Calculations on rock-salt ZnS (gap: HSE06, wavelength: 633, thickness: 500) with r2SCAN yield a calculated Kane energy of the transition across the least direct gap of 9.89 eV.
Calculations on the (3-1-21) surface plane of YAs<sub>3</sub>S<sub>6</sub> (R-3) with r2SCAN+rVV10 (remark: perhaps lowered by a distortion) yield a surface energy of 0.27 J/m².
Calculations on the (0001) surface plane of Al<sub>2</sub>FeSe<sub>4</sub> (P-3m1) with r2SCAN+rVV10 yield an ionization potential of 4.26 eV.
Calculations on the (110) surface plane of Sc<sub>3</sub>AsTe<sub>3</sub> (Pm-3m) with r2SCAN+rVV10 yield a work function of 4.62 eV.
With Boltzmann equation in the hybrid HSE06, we obtain for Li<sub>2</sub>GeO<sub>3</sub> (Cmc2<sub>1</sub>) (temperature: 300) a mean lattice thermal conductivity at 300 K by the Boltzmann equation in HSE06 of 10.84 W/(m K), a lattice thermal conductivity in its worst direction at 300 K by the Boltzmann equation in HSE06 of 8.03 W/(m K), a ratio of the best direction's lattice thermal conductivity to the worst's at 300 K by the Boltzmann equation in HSE06 of 1.78, a mean width of the phonons, as a share of their frequency, at 300 K by the Boltzmann equation in HSE06 of 1.71 % and a share of the lattice thermal conductivity that is tunnelling between modes at 300 K by the Boltzmann equation in HSE06 of 3.58 %.
Calculations on As6O6S2 (P-1) with r2SCAN yield a net magnetic moment of 0.00 μB per atom.
Calculations on Nb<sub>4</sub>SiC<sub>3</sub> MAX phase with PBEsol with the coupling to phonons yield a Sommerfeld coefficient γ of 13.46 mJ/(mol K²).
Calculations on cubic perovskite NbSrO<sub>3</sub> with r2SCAN yield a volume of 13.2 Å³ per atom. Experiment gives NbSrO3 (Pnma) a volume of 13.07 Å³/atom (diffraction).